| Crystal | Space group | System | Functional | Result | expt. |
|---|---|---|---|---|---|
| cubic double perovskite Sr2AlNbO6 | - | - | PBE0 | theoretical min. direct gap 5.244 eV | - |
| cubic ordered Sr0.25Ca0.75O | Pm-3m, no. 221 | +3% biaxial strain in the (001) plane | RS-DDH | theoretical min. direct gap 5.830 eV | - |
| trigonal Al3AsSb2 | P3m1, no. 156 | -2.4% biaxial strain in the (0001) plane | MS0 | theoretical min. direct gap 1.157 eV | - |
| monoclinic ordered ZnS0.5Se0.25Te0.25 | Pm, no. 6 | +1.6% uniaxial strain along [100], other dimensions held | r²SCAN | theoretical min. direct gap 1.357 eV | - |
| monoclinic BiNbO4 | C2/c, no. 15 | +1% biaxial strain in the (001) plane | LC-ωPBE | theoretical min. direct gap 9.016 eV; ΔE vs. the undeformed cell 1.510 meV atom⁻¹; mean in-plane stress (negative in compression) 1.678 GPa | unstrained BiNbO4 (P-1): band gap 3.36 eV (powder, diffuse reflectance) |
| rhombohedral ScAlPAs | R3m, no. 160 | +1% biaxial strain in the (11-20) plane | HSE | theoretical min. direct gap 2.142 eV | - |
| tetragonal Al2SiS | I-42d, no. 122 | +2% uniaxial strain along [100] | HSE | theoretical min. direct gap 2.117 eV | - |
| tetragonal PtS | - | -1.5% uniaxial strain along [100] | revTPSS | theoretical min. direct gap 0.465 eV | unstrained PtS (P42/mmc): optical gap 1.4 eV (at an unstated temperature, by diffuse reflectance) |
| tetragonal ordered AuBr0.5I0.5 | P-421m, no. 113 | +0.5% uniaxial strain along [110] | r2SCAN-L | theoretical min. direct gap 1.792 eV | - |
| rhombohedral CsRb2BiF6 | R3, no. 146 | - | HSE | theoretical min. direct gap 6.271 eV | - |
| monoclinic HfSi2O6 | Cm, no. 8 | - | HSE | theoretical min. direct gap 4.541 eV | - |
| tetragonal AlBN2 | P-4m2, no. 115 | - | HSE | theoretical min. direct gap 4.465 eV | - |
| RbBe2F5 | C2 | +6.75% shear strain between [001] and [010] | HSE | theoretical min. direct gap 9.307 eV; ΔE vs. the undeformed cell 2.377 meV atom⁻¹; shearing stress 0.756 GPa | - |
| tetragonal B2NP | P-4m2, no. 115 | +2% uniaxial strain along [001], other dimensions held | GFN1-xTB (tight binding) | theoretical min. direct gap 3.139 eV | - |
| zinc-blende BeS | - | -1.5% biaxial strain in the (111) plane, other dimensions held | GLLB-SC | theoretical min. direct gap 7.384 eV | - |
| hexagonal AgAlS2 | P63/mmc, no. 194 | - | evGW@r2SCAN | theoretical min. direct gap 3.398 eV | AgAlS2 (I-42d): band gap 3.13 eV (single crystal, room-temperature gap) |